First-principles data

CuIn₄AuSn₄ (C2) (-0.75% biaxial strain in the (001) plane) was studied in PBE+D3 (remark: doubtful: the k-mesh, or the interpolation on it, may be too coarse), where its DOS within ~0.2 eV of EF equals 0.382 states/eV per atom.
ordered W₀.₅Mo₀.₅S₂ (P-6m2) (+1% uniaxial strain along [0001]) was studied in rev-vdW-DF2, where its V/N equals 18.1 A^3/atom.
Within HSE06@PBE, In₂Au₂O₃S₃ (C2) (-2% biaxial strain in the (100) plane) is found to have a calculated band gap of 1.06 eV.
Within r2SCAN+rVV10, PtSTe (R3m) is found to have a Fermi velocity averaged over the Fermi surface of 3.948 10⁵ m/s.
Within AM05, TaWN₂ (Pmm2) (+1% biaxial strain in the (010) plane) is found to have a DOS within ~0.2 eV of EF of 0.409 states/eV per atom and a Fermi velocity averaged over the Fermi surface of 4.937 10⁵ m/s.
Within DFT (PBE), RuPt₄ (I4/mmm) (+0.75% biaxial strain in the (001) plane) is found to have an out-of-plane strain normal to (001) of -0.853 %.
Within DFT (PBE), CuIn (R-3m) (at 15 GPa) is found to have an a-axis length of 2.991 Å, a lattice parameter c of 12.34 Å, a ρ of 9.291 g/cm3, an average nearest-neighbor distance ⟨dNN⟩ of 2.686 Å, a shortest bond length from In to its first coordination sphere of 2.686 Å and a longest center-to-vertex distance in the In coordination polyhedron of 2.686 Å.
Within SevenNet-0 (machine-learned potential), gallium(III) oxide (Pbcn) (-1.2% biaxial strain in the (001) plane) is found to have a V/N of 9.7 A^3/atom. As measured, unstrained Ga2O3 (C2/m) has a volume of 10.44 Å³/atom (273 K, diffraction).
Within DFT (PBE), GeSiO4 (P21) is found to have an a-axis length of 5.079 Å, a unit cell dimension b of 5.116 Å, a lattice parameter c of 7.145 Å, a ρ of 2.947 g/cm3, an average nearest-neighbor distance ⟨dNN⟩ of 1.673 Å and a cell angle beta (conventional cell) of 90.27 deg.
AgNbS3 (R3c) (+3.6% uniaxial strain along [1-100], other dimensions held) was studied in DFT (PBEsol) (remark: doubtful: the gap is so narrow that the bands may be inverted), where its reciprocal of the direction-averaged inverse hole effective mass equals 0.804 m0.
Within DFT (PBE), YCd4PO4 (P4/mmm) (+1.6% biaxial strain in the (001) plane) (remark: doubtful: the k-mesh, or the interpolation on it, may be too coarse) is found to have a Fermi-level density of states of 0.013 states/eV per atom.
Within r2SCAN meta-GGA, GeSi9C4 (Cm) (+0.5% biaxial strain in the (100) plane) is found to have a DOS within ~0.4 eV of EF of 0.075 states/eV per atom, a total energy per atom referenced to zero strain of 0.642 meV per atom and an average in-plane stress (tensile positive) of 1.539 GPa.